crystal & symmetry & case & theory & remark & result & measured \\
\hline
La$_{2}$SbSe & R$\bar{3}$m & lattice parameters set to La$_{2}$AsSe values & r²SCAN & - & resistivity from phonons at 300 K (in the basal plane) 24.75 μΩ cm; resistivity from phonons at 300 K (along c) 20.87 μΩ cm; electron-phonon coupling constant λ 0.267; electrons' mean free path at 300 K 9.277 nm & - \\
LaCu$_{2}$GaGe & I4mm & - & r²SCAN & - & resistivity from phonons at 300 K (in the basal plane) 16.24 μΩ cm; resistivity from phonons at 300 K (along c) 11.77 μΩ cm; electron-phonon coupling constant λ 0.355; electrons' mean free path at 300 K 9.944 nm & - \\
Nb2P3 & P-6m2 & - & r²SCAN & - & resistivity from phonons at 300 K (in the basal plane) 96.27 μΩ cm; resistivity from phonons at 300 K (along c) 173.2 μΩ cm; electron-phonon coupling constant λ 0.868; electrons' mean free path at 300 K 1.960 nm & - \\
Ti$_{3}$Ni & P4/mmm & - & r²SCAN & - & resistivity from phonons at 300 K (in the basal plane) 54.33 μΩ cm; resistivity from phonons at 300 K (along c) 74.65 μΩ cm; electrons' mean free path at 300 K 2.088 nm & - \\
Ti$_{3}$RuAl$_{3}$Sn$_{2}$ & P$\bar{6}$2m & - & r²SCAN & - & resistivity from phonons at 300 K (in the basal plane) 98.37 μΩ cm; resistivity from phonons at 300 K (along c) 120.6 μΩ cm; electron-phonon coupling constant λ 0.436; electrons' mean free path at 300 K 2.783 nm & - \\
Mo3Cu2Al3 & P3m1 & on the lattice of Ta3Cu2Al3 & r²SCAN & - & resistivity from phonons at 300 K (in the basal plane) 95.81 μΩ cm; resistivity from phonons at 300 K (along c) 272.9 μΩ cm; electron-phonon coupling constant λ 0.611; electrons' mean free path at 300 K 2.155 nm & - \\
MgPd5P & P4/mmm & - & GGA-PBEsol & - & resistivity from phonons at 300 K (in the basal plane) 13.97 μΩ cm; resistivity from phonons at 300 K (along c) 9.385 μΩ cm; electron-phonon coupling constant λ 0.176; electrons' mean free path at 300 K 17.06 nm & - \\
MgCu$_{2}$Al$_{3}$ & P4/mmm & - & r²SCAN & - & resistivity from phonons at 300 K (in the basal plane) 6.092 μΩ cm; resistivity from phonons at 300 K (along c) 8.990 μΩ cm; electron-phonon coupling constant λ 0.329; electrons' mean free path at 300 K 15.17 nm & - \\
Ta$_{3}$TiW$_{4}$ & P4/mmm & - & r²SCAN & - & resistivity from phonons at 300 K (in the basal plane) 12.55 μΩ cm; resistivity from phonons at 300 K (along c) 17.71 μΩ cm; electron-phonon coupling constant λ 0.685; electrons' mean free path at 300 K 5.278 nm & - \\
TiNi$_{2}$Al$_{3}$ & P4/mmm & - & GGA-PBEsol & - & resistivity from phonons at 300 K (in the basal plane) 13.80 μΩ cm; resistivity from phonons at 300 K (along c) 18.39 μΩ cm; electron-phonon coupling constant λ 0.255; electrons' mean free path at 300 K 9.654 nm & - \\
VMoC & P31m & - & r²SCAN & - & resistivity from phonons at 300 K (in the basal plane) 43.02 μΩ cm; resistivity from phonons at 300 K (along c) 36.04 μΩ cm; electron-phonon coupling constant λ 0.631; electrons' mean free path at 300 K 3.166 nm & - \\
Sc3IrGa2Al3 & P-62m & - & r²SCAN & - & resistivity from phonons at 300 K (in the basal plane) 29.72 μΩ cm; resistivity from phonons at 300 K (along c) 22.52 μΩ cm; electron-phonon coupling constant λ 0.240; electrons' mean free path at 300 K 10.33 nm & - \\
W3C2 & R-3c & - & GGA-PBEsol & - & resistivity from phonons at 300 K (in the basal plane) 59.11 μΩ cm; resistivity from phonons at 300 K (along c) 65.79 μΩ cm; electron-phonon coupling constant λ 1.449; electrons' mean free path at 300 K 1.584 nm & - \\
PtRh$_{2}$ & I4/mmm & - & r²SCAN & - & resistivity from phonons at 300 K (in the basal plane) 7.029 μΩ cm; resistivity from phonons at 300 K (along c) 7.939 μΩ cm; electron-phonon coupling constant λ 0.457; electrons' mean free path at 300 K 5.627 nm & - \\
CdPtNiZn & I$\bar{4}$m2 & - & r²SCAN & - & resistivity from phonons at 300 K (in the basal plane) 6.775 μΩ cm; resistivity from phonons at 300 K (along c) 3.480 μΩ cm; electron-phonon coupling constant λ 0.178; electrons' mean free path at 300 K 21.32 nm & - \\
Y$_{2}$Hf$_{2}$GeSi & P4mm & lattice parameters set to Y$_{2}$Ti$_{2}$GeSi values & r²SCAN & - & resistivity from phonons at 300 K (in the basal plane) 43.29 μΩ cm; resistivity from phonons at 300 K (along c) 148.3 μΩ cm; electron-phonon coupling constant λ 0.444; electrons' mean free path at 300 K 3.592 nm & - \\
LaIr$_{2}$B$_{2}$C & I4/mmm & - & r²SCAN & - & resistivity from phonons at 300 K (in the basal plane) 13.95 μΩ cm; resistivity from phonons at 300 K (along c) 24.49 μΩ cm; electron-phonon coupling constant λ 0.396; electrons' mean free path at 300 K 8.937 nm & - \\
Pt & Fm-3m & +3% uniaxial strain along [001], other dimensions held & r²SCAN & - & resistivity from phonons at 300 K (in the basal plane) 12.62 μΩ cm; resistivity from phonons at 300 K (along c) 12.39 μΩ cm; electron-phonon coupling constant λ 0.798; electrons' mean free path at 300 K 4.260 nm & unstrained Pt (Fm-3m): resistivity 10.6 μΩ cm (wire), electron–phonon coupling constant 0.6 (empirical, from tunnelling, Tc and specific heat); unstrained Pt (cubic, Fm-3m): resistivity 10.5 μΩ cm (293 K) \\
V3WSi2C2 & P3m1 & - & r²SCAN & - & resistivity from phonons at 300 K (in the basal plane) 39.28 μΩ cm; electron-phonon coupling constant λ 0.690; electrons' mean free path at 300 K 3.441 nm & - \\
MoP & P$\bar{6}$m2 & under biaxial strain of +1.5% in the (0001) plane, other dimensions fixed & r²SCAN & - & resistivity from phonons at 300 K (in the basal plane) 13.92 μΩ cm; resistivity from phonons at 300 K (along c) 10.20 μΩ cm; electron-phonon coupling constant λ 0.287; electrons' mean free path at 300 K 9.620 nm & - \\
SrN$_{2}$ & I4/mmm & - & GGA-PBEsol & - & resistivity from phonons at 300 K (in the basal plane) 17.15 μΩ cm; resistivity from phonons at 300 K (along c) 8.545 μΩ cm; electron-phonon coupling constant λ 0.313; electrons' mean free path at 300 K 9.394 nm & - \\
BaCu$_{2}$AlS$_{4}$ & I$\bar{4}$2m & - & r²SCAN & doubtful & resistivity from phonons at 300 K (in the basal plane) 107.1 μΩ cm; resistivity from phonons at 300 K (along c) 216.7 μΩ cm; electron-phonon coupling constant λ 0.613; electrons' mean free path at 300 K 2.946 nm & - \\
WNbSi$_{2}$ & P4mm & - & r²SCAN & - & resistivity from phonons at 300 K (in the basal plane) 18.64 μΩ cm; resistivity from phonons at 300 K (along c) 85.49 μΩ cm; electron-phonon coupling constant λ 0.374; electrons' mean free path at 300 K 7.019 nm & - \\
Ti$_{7}$NbC$_{4}$ & R3m & - & GGA-PBEsol & doubtful & resistivity from phonons at 300 K (in the basal plane) 62.78 μΩ cm; resistivity from phonons at 300 K (along c) 78.08 μΩ cm; electron-phonon coupling constant λ 0.398; electrons' mean free path at 300 K 5.973 nm & - \\
LaAu$_{4}$Ag$_{2}$ & I4/mmm & - & r²SCAN & - & resistivity from phonons at 300 K (in the basal plane) 25.90 μΩ cm; resistivity from phonons at 300 K (along c) 27.83 μΩ cm; electron-phonon coupling constant λ 0.448; electrons' mean free path at 300 K 6.455 nm & - \\
LaRu$_{2}$Si$_{2}$B & P4/mmm & lattice parameters set to LaRu$_{2}$Al$_{2}$B values & GGA-PBEsol & - & resistivity from phonons at 300 K (in the basal plane) 50.66 μΩ cm; resistivity from phonons at 300 K (along c) 23.80 μΩ cm; electron-phonon coupling constant λ 0.511; electrons' mean free path at 300 K 5.265 nm & - \\
LaNi$_{2}$P$_{2}$ & I4/mmm & +1% equibiaxial strain in (001) & r²SCAN & - & resistivity from phonons at 300 K (in the basal plane) 40.61 μΩ cm; resistivity from phonons at 300 K (along c) 24.21 μΩ cm; electron-phonon coupling constant λ 0.518; electrons' mean free path at 300 K 5.911 nm & unstrained LaNi2P2 (I4/mmm): resistivity 152 μΩ cm (polycrystal, 300 K, four-probe ac) \\
TiNb$_{2}$V$_{2}$N$_{5}$ & P3m1 & - & r²SCAN & doubtful & resistivity from phonons at 300 K (in the basal plane) 43.16 μΩ cm; resistivity from phonons at 300 K (along c) 201.7 μΩ cm; electron-phonon coupling constant λ 0.365; electrons' mean free path at 300 K 8.621 nm & - \\
Hf$_{2}$Zr$_{2}$N$_{3}$ & I4/mmm & - & r²SCAN & - & resistivity from phonons at 300 K (in the basal plane) 46.89 μΩ cm; resistivity from phonons at 300 K (along c) 39.72 μΩ cm; electron-phonon coupling constant λ 0.822; electrons' mean free path at 300 K 3.883 nm & - \\
ZrPdIn$_{2}$ & P4/mmm & - & r²SCAN & - & resistivity from phonons at 300 K (in the basal plane) 14.66 μΩ cm; resistivity from phonons at 300 K (along c) 13.47 μΩ cm; electron-phonon coupling constant λ 0.281; electrons' mean free path at 300 K 11.00 nm & - \\
HfNiSi$_{4}$ & R$\bar{3}$m & lattice parameters set to TiNiSi$_{4}$ values & GGA-PBEsol & - & resistivity from phonons at 300 K (in the basal plane) 36.96 μΩ cm; resistivity from phonons at 300 K (along c) 19.28 μΩ cm; electron-phonon coupling constant λ 0.311; electrons' mean free path at 300 K 9.060 nm & - \\
Ag & - & under uniaxial strain of +1.6% in the [111] direction & GGA-PBEsol & - & resistivity from phonons at 300 K (in the basal plane) 1.658 μΩ cm; resistivity from phonons at 300 K (along c) 1.725 μΩ cm; electron-phonon coupling constant λ 0.127; electrons' mean free path at 300 K 51.64 nm & unstrained Ag (Fm-3m): resistivity 1.6 μΩ cm (300 K), electron–phonon coupling constant 0.1 (point-contact (transport-like) lambda, free-electron model, point-contact spectroscopy); unstrained Ag (cubic, Fm-3m): resistivity 1.59 μΩ cm (293 K) \\